Simulation summary

According to DFT (r2SCAN), In<sub>3</sub>Cu in No. 194 has an atomic volume of 22.8 Å³ per atom.
At the DFT-PBEsol level, In<sub>3</sub>Pu in No. 123 (remark: not the ground state) shows an atomic volume of 24.0 Å³ per atom.
According to r²SCAN+rVV10, Sn<sub>3</sub>W<sub>2</sub>SSe<sub>9</sub> in No. 156 has an atomic volume of 23.8 Å³ per atom.
At the DFT-PBEsol level, ilmenite-type MnGeO3 in R-3 shows an atomic volume of 10.5 Å³ per atom. Measurements on MnGeO3 (Pbca) find a volume of 12.07 Å³/atom (diffraction).
At the DFT (r2SCAN) level, W<sub>3</sub>Cu in No. 71 shows an atomic volume of 15.1 Å³ per atom.
At the PET-OMat-S (machine-learned potential) level, Ti<sub>10</sub>ON in No. 2 (-1% [001] uniaxial strain) shows an atomic volume of 15.0 Å³ per atom.
At the DFT-PBEsol level, LaCu2Ga2 in P4/nmm shows an atomic volume of 17.8 Å³ per atom.
At the N12 level, NiRu<sub>4</sub>Ge<sub>5</sub> in No. 12 shows an atomic volume of 13.4 Å³ per atom.
According to PET-OMat-S (machine-learned potential), In<sub>2</sub>Au<sub>4</sub>Ca in No. 139 (ε<sub>biax</sub> = -1% in the (100) plane) has an atomic volume of 21.1 Å³ per atom.
According to DFT (r2SCAN), hcp aluminium in No. 194 (-0.8% [0001] uniaxial strain) (remark: doubtful: the k-mesh, or the interpolation on it, may be too coarse) has an atomic volume of 15.9 Å³ per atom. As measured, unstrained Al (Fm-3m) has a volume of 16.60 Å³/atom (diffraction).
At the MEAM (force field) level, Co<sub>4</sub>FeMn<sub>3</sub> in No. 47 shows an atomic volume of 11.4 Å³ per atom.
At the r²SCAN+rVV10 level, V3Fe in Pm-3n shows an atomic volume of 12.2 Å³ per atom.